Calculated properties

| Crystal | Space group | Case | Method | Remark | Result | lab value |
|---|---|---|---|---|---|---|
| Cu4SnAs4 | P-43m | - | r2SCAN+D3(BJ) | - | density of states within about 0.2 eV of the Fermi level 0.474 states/eV per atom | - |
| BN2Sc | #156 | - | PET-OMAD-S (machine-learned potential) | - | volume 10 Å³ per atom | - |
| Al2Mo | #225 | - | AM05 | doubtful | magnetic moment 0.0 μB per atom | - |
| MgZn2O3 | Imm2 | -1% uniaxial strain along [010] | DFT (PBE) | doubtful | hole mass (harmonic mean over directions) 0.654 m_e | - |
| AlCdInO4 | #74 | +2.4% biaxial strain in the (001) plane, other dimensions held | DFT (PBE) | - | mean distance to the nearest neighbour 2.051 Å; shortest distance from O to its first shell of neighbours 1.949 Å; longest distance from O to its first shell of neighbours 2.280 Å | - |
| hexagonal La2O3 | P-3m1 | +6.75% shear strain between [1-100] and [11-20] | WC | - | energy relative to the unstrained cell 10.75 meV/atom; shear stress 3.152 GPa | - |
| ordered W0.5Mo0.5Se2 | - | 2D sheet, +0.8% uniaxial strain along a shortest lattice vector | Stillinger-Weber (force field) | - | energy relative to the unstrained cell 0.687 meV/atom; uniaxial stress, positive in tension 0.895 N/m | - |
| FeNi2Pt | #47 | - | r2SCAN+rVV10 | - | density of states within about 0.2 eV of the Fermi level 0.774 states/eV per atom; mean Fermi velocity 3.344 10⁵ m/s; spin polarisation near the Fermi level -58.11 %; largest spin moment on one atom 3.138 μB | - |
| AgNaO | #216 | - | DFT (PBE) | - | lowest optical phonon at the zone centre (negative if imaginary) 93.60 cm⁻¹ | - |
| B2 RuAl | Pm-3m | -1.2% uniaxial strain along [110] | PET-MAD-S 1.6 (machine-learned potential) | - | volume 13 Å³ per atom | unstrained RuAl (Pm-3m): volume 13.39 Å³/atom (diffraction) |
| Cd3Ga2O6 | R3m | +1.5% uniaxial strain along [11-20] | DFT (PBE) | - | volume 14 Å³ per atom | - |
| GeSe2 | - | sheet, +1.6% biaxial strain in its plane | DFT (PBE) | - | ionization energy 5.8 eV | - |
| ordered WS0.5Se1.5 | #156 | - | PET-OMat-S+D3(BJ) (machine-learned potential) | - | volume 19 Å³ per atom | - |
| Ag4GaSiV2 | #166 | on the lattice of Mn2Ag4GaSi | DFT (PBE) | - | magnetic moment 0.6 μB per atom | - |
| ordered Hf0.5Zr0.5C | #166 | +1.12% shear strain between [1-100] and [11-20] | DFT (PBEsol) | - | mean distance to the nearest neighbour 2.306 Å; shortest distance from C to its first shell of neighbours 2.300 Å; longest distance from C to its first shell of neighbours 2.338 Å | - |
| AlCu | #221 | - | DFT (PBEsol) | - | density 5.808 g/cm³; mean distance to the nearest neighbour 2.562 Å; lattice constant a 2.958 Å; mean distance from the Cu site to its 8 nearest neighbours 2.562 Å | AlCu (body-centered orthorhombic): density 5.13 g/cm³ |
| CaHf2O6Pb | #25 | - | WC | doubtful | electron effective mass 0.87 electron masses | - |
| Be2C | Fm-3m | - | GW (G0W0@PBEsol) | - | calculated band gap 2.0 eV | - |
| BGaP2 | #160 | -4.5% biaxial strain in the (0001) plane | PBEsol+D3 | without LO-TO splitting | highest zone-center phonon 724 cm⁻¹ | - |
| ZrTiVSi3 | Amm2 | +1.5% shear strain between [001] and [010] | PET-MAD-S 1.6 (machine-learned potential) | - | energy relative to the unstrained cell 1.003 meV/atom; shear stress 1.356 GPa | - |
| GaN | - | -2% uniaxial strain along [0001] | GW (G0W0@PBE) | - | calculated smallest direct gap 3.183 eV | unstrained GaN (wurtzite, P63mc): band gap 3.45 eV (298 K) |
| BiF10P | #2 | +1% biaxial strain in the (010) plane | PBE+D3(BJ) | - | longest distance from Bi to its first shell of neighbours 2.227 Å; strain normal to the (010) plane -0.682 % | - |
| Sn3Te8W | #187 | on the lattice of WMo3Te8 | DFT (r2SCAN) | - | density of states within about 0.4 eV of the Fermi level 0.562 states/eV per atom | - |
| O3-NaO2Sc | - | +3% biaxial strain in the (0001) plane, other dimensions held | CHGNet 0.3.0 (machine-learned potential) | - | energy relative to the unstrained cell 16.11 meV/atom; mean in-plane stress, positive in tension 6.987 GPa | - |